Computed values

Calculations on tetragonal calcium copper zinc germanide CaCuZnGe2 (I-4m2, #119) with r²SCAN yield a calculated bandgap energy of 0.00 eV. Calculations on trigonal scandium indium oxide Sc4In2O9 (P-3c1, #165) with r²SCAN yield a calculated bandgap energy of 4.44 eV. Calculations on cubic praseodymium bismuth oxide Pr3BiO6 (Ia-3, #206) with HSE06 (remark: 4f levels left out) yield a calculated bandgap energy of 3.52 eV. With r²SCAN, we obtain for Nb3Be3B (Imm2) a Wulff shape elongation of 1.02, a flatness of the Wulff construction of 1, a fractional area of the dominant set of symmetry-equivalent faces on the Wulff polyhedron of 34 %, an area-averaged γ of the equilibrium crystal shape (ECS) of 2.94 J m-2, an energy of formation for a particle 5 nanometres in size of -0.120 eV per atom and a degree of sphericity of the equilibrium crystal habit of 0.96. With r²SCAN, we obtain for a (114)-oriented surface of orthorhombic Ba-Rh-Pb compound Ba2Rh2Pb (Immm, #71) a workfunction of 2.19 eV. With r²SCAN+D4, we obtain for rhombohedral zirconium bromide ZrBr (R-3m, #166) a crystallographic density D_x of 5.57 g/cm3, a signed distance to the hull of all other phases (positive above) of -47 meV/atom and a N(E_F) of 0.15 per eV per atom. Calculations on Ba2MgAsP (C2/m) with r²SCAN yield a cell volume per atom of 31.1 A^3/atom. Calculations on a (321)-oriented surface of tetragonal hafnium germanide Hf2Ge (I4/mcm, #140) with r²SCAN+rVV10 yield a γ_surf of 2.54 J m-2. With r²SCAN, we obtain for rhombohedral Mg-Ag compound Mg3Ag2 (R-3m, #166) a bulk modulus B of 62 GPa. With r²SCAN, we obtain for a (102)-oriented surface of tetragonal palladium selenide Pd4Se (P-421c, #114) a γ_surf of 1.12 J m-2. Calculations on the (0001) surface of Ti3TaC2 (R-3m) with r²SCAN yield a workfunction of 4.67 eV. Calculations on the (105) surface of Fe5SiB2 (I4/mcm) with r²SCAN yield a γ_surf of 2.53 J m-2. Calculations on PtTi3N2 (P63/mmc) with r²SCAN yield a cell volume per atom of 11.6 A^3/atom. As measured, CuInSe2 (I-42d) has a volume of 24.24 Å³/atom (diffraction). With r²SCAN, we obtain for chalcopyrite CuInSe2 (I-42d) (no spin) a cell volume per atom of 24.6 A^3/atom. With r²SCAN, we obtain for La3ZrIn12 (P4/mmm) a bulk modulus B of 59 GPa. Calculations on monoclinic barium sulfide BaS2 (C2/c, #15) with r²SCAN+rVV10 yield a static relative permittivity ε_r screening a point charge of 9.1. With r²SCAN, we obtain for a (100)-oriented surface of cubic perovskite O3SrTa (Pm-3m, #221) a γ_surf of 1.17 J m-2. With r²SCAN for the defects, against the other code's G0W0 band edges, we obtain for monoclinic As4Si2Sr3 (C2/c, #15) a p-type doping limit above the G0W0 VBM of 0.26 eV and an n-type pinning energy below the G0W0 conduction band minimum of -0.69 eV. With r²SCAN, we obtain for a (10-1)-oriented surface of monoclinic calcium vanadium oxide CaV2O6 (C2/m, #12) a γ_surf of 0.55 J m-2. Calculations on interstitial F in BeGeSb2 (I-42d) with r²SCAN+rVV10, against HSE06's band edges yield a donor ionization energy ΔE_D from the conduction band edge of 0.24 eV, an acceptor CTL w.r.t. VBM of 0.27 eV and a deepest defect transition level, from the nearer of the VBM and CBM of 0.24 eV. Calculations on an In dopant on a vanadium site (In_V) in monoclinic zinc vanadium oxide Zn4V2O9 (P21, #4) with the study of a defect (r²SCAN, against HSE06's band edges, with one trapped carrier's self-interaction removed) yield a ΔH_f of the defect at E_F = E_VBM + E_g/2 in its most favorable growth limit of 2.43 eV. With GGA-PBEsol, we obtain for Sc6GaS4 (Cmcm) a formation energy per atom of -1.63 eV per atom. With r²SCAN+U+rVV10, we obtain for tetragonal zirconium molybdenum oxide ZrMoO4 (I41/amd, #141) a magnetic moment per atom of 0.33 μ_B/atom. Calculations on tetragonal scandium vanadium germanide ScVGe (I4/mmm, #139) with GGA-PBEsol yield a modulus of rigidity of 41 GPa and a modulus of elasticity of 111 GPa.